Computed values

Calculations on triclinic Al$_3$CaTlSi$_5$O$_{16}$ (space group P$\bar{1}$, triclinic) with r2SCAN+rVV10 yield a bulk modulus K of 58 GPa.

With DFT-r2SCAN, we obtain for monoclinic Sc$_4$RbS$_6$ (space group C2/m, monoclinic) a bulk modulus K of 55 GPa.

With r2SCAN+rVV10, we obtain for tetragonal GaB$_4$As$_5$ (space group I$\bar{4}$, tetragonal) a bulk modulus K of 124 GPa.

With DFT-r2SCAN, we obtain for LaHfSb (space group I4/mmm) a bulk modulus K of 74 GPa.

With r2SCAN+rVV10, we obtain for monoclinic AlInLi$_2$TeSe$_3$ (space group Pc, monoclinic) a bulk modulus K of 36 GPa.

Calculations on cubic LaSr$_3$O$_4$ (space group Pm$\bar{3}$m, cubic) with r2SCAN+rVV10 yield a bulk modulus K of 109 GPa.

With DFT-r2SCAN, we obtain for orthorhombic NbAg$_3$S$_4$ (space group Pmn2$_1$, orthorhombic) a bulk modulus K of 53 GPa.

Experimentally, MoBaO4 (I41/a) has a bulk modulus of 56 GPa (scheelite, high-pressure synchrotron powder X-ray diffraction). Calculations on scheelite-type MoBaO$_4$ with DFT-r2SCAN yield a bulk modulus K of 64 GPa.

With DFT-r2SCAN, we obtain for Mg9PdSi10P20 (space group P1) a bulk modulus K of 69 GPa.

With DFT-r2SCAN, we obtain for cubic Zr$_3$ON$_3$ (space group I$\bar{4}$3m, cubic) a bulk modulus K of 146 GPa.

With DFT-PBEsol, we obtain for C40 TaGe$_2$ a bulk modulus K of 166 GPa.

With DFT-r2SCAN, we obtain for BaLa2Hf6N9 (space group C2/m) a bulk modulus K of 190 GPa.

Calculations on tetragonal SrBa$_4$Ge$_3$ (space group I4/mcm, tetragonal) with DFT-PBEsol yield a bulk modulus K of 27 GPa.

Calculations on cubic InNiZrLi (space group F$\bar{4}$3m, cubic) with DFT-r2SCAN yield a bulk modulus K of 112 GPa.

With r2SCAN+rVV10, we obtain for triclinic Sn$_3$GaMnAg$_7$Te$_4$Se$_8$ (space group P1, triclinic) a bulk modulus K of 29 GPa.

Calculations on Sc5Zr2WN8 (space group C2/m) with DFT-PBEsol yield a bulk modulus K of 249 GPa.

Calculations on tetragonal RuNiLa$_2$Ge$_2$ (space group P$\bar{4}$m2, tetragonal) with DFT-r2SCAN yield a bulk modulus K of 65 GPa.

Calculations on NaLiMgGeSe4 (space group I-4) with r2SCAN+rVV10 yield a bulk modulus K of 29 GPa.

With DFT-r2SCAN, we obtain for orthorhombic TiBa$_2$S$_4$ (space group Pnma, orthorhombic) a bulk modulus K of 35 GPa.

Calculations on rhombohedral Ca$_2$Li$_4$Si$_2$S$_3$ (space group R$\bar{3}$m, rhombohedral) with DFT-r2SCAN yield a bulk modulus K of 51 GPa.

With DFT-r2SCAN, we obtain for cubic La$_2$Na$_2$Cs$_4$H$_3$F$_9$ (space group Pm$\bar{3}$m, cubic) a bulk modulus K of 29 GPa.

Calculations on hexagonal TiNiTe$_3$ (space group P6$_3$mc, hexagonal) with r2SCAN+rVV10 yield a bulk modulus K of 42 GPa.

Calculations on orthorhombic SbB$_3$O$_6$ (space group P2$_1$2$_1$2$_1$, orthorhombic) with r2SCAN+rVV10 yield a bulk modulus K of 17 GPa.

With DFT-r2SCAN, we obtain for KBiO3 (space group R-3) a bulk modulus K of 62 GPa.